rhombohedral F₃O₃Rb₃W in R3 by r2SCAN+D3(BJ) → theoretical energy gap 5.04 eV
monoclinic ordered Pt₅In₀.₅Ga₀.₅ in C2/m by HSE06 → theoretical energy gap 0.00 eV
Ca2BiI in R-3m by PBEsol+D3 → theoretical energy gap 1.10 eV
rhombohedral InLa₃S₆ in R3 by HSE06 → theoretical energy gap 2.88 eV
Zr2Pd2AlSb in I-42d by LDA → theoretical energy gap 0.54 eV
Na2SnZrS4 in P2/m by optB86b-vdW → theoretical energy gap 0.00 eV
Cu4TiSe4 in I-42m by HISS+SOC → theoretical energy gap 2.28 eV; vs measured: Cu4TiSe4 (cubic, sulvanite-related 2x2x2 superstructure, F-43c): band gap = 1.15 eV (film, spectroscopic ellipsometry)
orthorhombic CaGa₂Te₄ in Cccm by HSE06 → theoretical energy gap 1.02 eV
ZrMoS4 in Cm by vdW-DF3-opt1 → theoretical energy gap 0.00 eV
tetragonal MgSbTa in P4/nmm by HSE06 → theoretical energy gap 0.00 eV
diamond (carbon) by HSE12s → theoretical energy gap 5.36 eV; vs measured: band gap = 5.4 eV (diamond, 298 K)
tetragonal CdSe₄SiTl₂ in I4̄2m, at the lattice parameters of MgTl₂SiSe₄ by DD-RSH-CAM+SOC → theoretical energy gap 1.19 eV
trigonal ordered In₀.₂₅Al₀.₇₅N in P3m1, at 4 GPa by TASK → theoretical energy gap 2.38 eV
orthorhombic AlAsInP in Pmm2, under uniaxial strain of +1.5% in the [001] direction by evGW0@r2SCAN → theoretical energy gap 1.71 eV
rhombohedral LiNaRbSb in R3m by WC (remark: doubtful: the gap is so narrow that the bands may be crossed or inverted) → theoretical energy gap 0.14 eV
rhombohedral thallium hexafluoroantimonate in R3̄m by QSGW → theoretical energy gap 8.97 eV